First-principles data

LAK gives LiAlO2 [P4mm] (on the lattice of LiGaO2) a computed direct gap Eg,dir of 1.794 eV.
HSE06@PBE gives Al2AsSb [R3m] ((0001) in-plane biaxial strain of +1.5%) a computed direct gap Eg,dir of 0.853 eV.
PBEsol gives Ba2SrTi3O9 [Pmm2] a computed direct gap Eg,dir of 2.344 eV.
r2SCAN gives Li2PbNb2O7 [I4/mmm] a computed direct gap Eg,dir of 2.660 eV.
Experimentally, unstrained PbFCl (P4/nmm) has an optical gap of 4.59 eV (single crystal, transmission edge). HSE06@PBE gives matlockite (PbFCl) [P4/nmm] ((001) in-plane biaxial strain of +3%, no out-of-plane cell relaxation) a computed direct gap Eg,dir of 4.414 eV.
r2SCAN gives MgPbSSe [P3m1] a computed direct gap Eg,dir of 1.980 eV.
HSE06 gives Pb2HfTiO6 [P4/mmm] a computed direct gap Eg,dir of 2.862 eV.
HSE06@PBE predicts that Al3P2As [Imm2] (uniaxial [001] strain of -2.25%) has a computed direct gap Eg,dir of 2.278 eV.
B3LYP predicts that SiS2 [P2_1/c] ((100) in-plane biaxial strain of +1.5%, no out-of-plane cell relaxation) has a computed direct gap Eg,dir of 4.710 eV.
LDA gives HfCl4 [P2/c] a computed direct gap Eg,dir of 3.558 eV.
r2SCAN predicts that AgCoO2 [R-3m] (using the NaCoO2 cell parameters) has a computed direct gap Eg,dir of 1.160 eV.
r2SCAN gives SnSi3C4 [Amm2] (uniaxial [100] strain of -0.8%) a computed direct gap Eg,dir of 1.589 eV.
HSE06@PBE predicts that CdZn2Te3 [C222_1] ((100) in-plane biaxial strain of +0.75%) has a computed direct gap Eg,dir of 1.703 eV.
HSE06@PBE gives GaAlAsSb [R3m] (uniaxial [0001] strain of +1%) a computed direct gap Eg,dir of 1.001 eV.
GLLB-SC predicts that a 2D form of WSSe (uniaxial strain of +4% parallel to the shortest primitive vector) has a computed direct gap Eg,dir of 1.935 eV.
RPBE gives GaAl7N8 [P3m1] a computed direct gap Eg,dir of 3.450 eV.
Experimentally, unstrained RbCl (rocksalt, Fm-3m) has a band gap of 8.2 eV (80 K, direct, Γ15(3/2)-Γ1 interband threshold, optical absorption). LDA gives RbCl [Fm-3m] (using the KCl cell parameters) a computed direct gap Eg,dir of 5.393 eV.
PBE gives Sc3InN4 [C2/m] (+2.25% biaxial strain in the (001) plane, other dimensions held) a computed direct gap Eg,dir of 1.401 eV.
HSE06@PBE predicts that KLaSn2O6 [P4/mmm] (uniaxially strained by +3% along [001], zero transverse strain) has a computed direct gap Eg,dir of 3.253 eV.
r2SCAN gives LiAlTi2O6 [Pmm2] (at 3 GPa) a computed direct gap Eg,dir of 3.200 eV.
PBEsol predicts that Sc8AlInN10 [P4/m] (+1.5% [110]/[001] shear strain) has a computed direct gap Eg,dir of 0.508 eV.
HSE03 gives ZrTi3O8 [P2] (uniaxial [001] strain of +1.6%) a computed direct gap Eg,dir of 4.023 eV.
In the lab, unstrained BaTiO3 (tetragonal, P4mm) shows a smallest direct gap of 3.05 eV (single crystal, 298 K, from k^2 extrapolation, optical absorption edge). HSE06 predicts that orthorhombic BaTiO3 ((001) in-plane biaxial strain of -2.4%, no out-of-plane cell relaxation) has a computed direct gap Eg,dir of 3.543 eV.
GW (G0W0 from PBE) gives MgZnPI [P3m1] ((0001) in-plane biaxial strain of +1.6%) a computed direct gap Eg,dir of 1.871 eV.
PBE predicts that Y3In5N8 [Cmm2] (on the lattice of Y3Sc5N8) has a computed direct gap Eg,dir of 1.631 eV.
optB88-vdW predicts that Au4N3F3 [C2] (remark: doubtful: the gap is so narrow that the bands may be crossed or inverted) has a computed direct gap Eg,dir of 0.263 eV.
r2SCAN+rVV10 gives In2B3N5 [Fmm2] (at p = 0.5 GPa) a computed direct gap Eg,dir of 2.867 eV.
PW91 predicts that GeSb2Se4 [I-4m2] (at p = 6 GPa) (remark: doubtful: the gap is so narrow that the bands may be crossed or inverted) has a computed direct gap Eg,dir of 0.177 eV.
HSE06@PBE predicts that BaPbZr2O6 [Cm] ((100) in-plane biaxial strain of -0.75%) has a computed direct gap Eg,dir of 5.238 eV.
PBEsol predicts that CdZn3Se2Te2 [Pm] (at p = 1.5 GPa) has a computed direct gap Eg,dir of 0.659 eV.
PBE predicts that KInS2 [R-3m] ((0001) in-plane biaxial strain of +0.75%) has a computed direct gap Eg,dir of 2.204 eV.
In experiments on unstrained Si (phase not stated), the smallest direct gap is 3.4 eV (4.2 K, at Γ point). PBE predicts that hexagonal diamond Si [P63/mmc] (-0.5% biaxial strain in the (10-10) plane) has a computed direct gap Eg,dir of 0.946 eV.